[DFT (LDA)] stannite-type Cu2HgGeS4, -2% equibiaxial strain in (100): volume per atom = 18.6 Å³ per atom; vs experiment: unstrained Cu2HgGeS4 (I-42m): volume = 19.84 Å³/atom (diffraction)
[DFT (LDA)] hexagonal K3Bi (No. 194), at p = 2 GPa: volume per atom = 36.7 Å³ per atom; vs experiment: K3Bi (P63/mmc) at ambient pressure: volume = 45.17 Å³/atom (diffraction)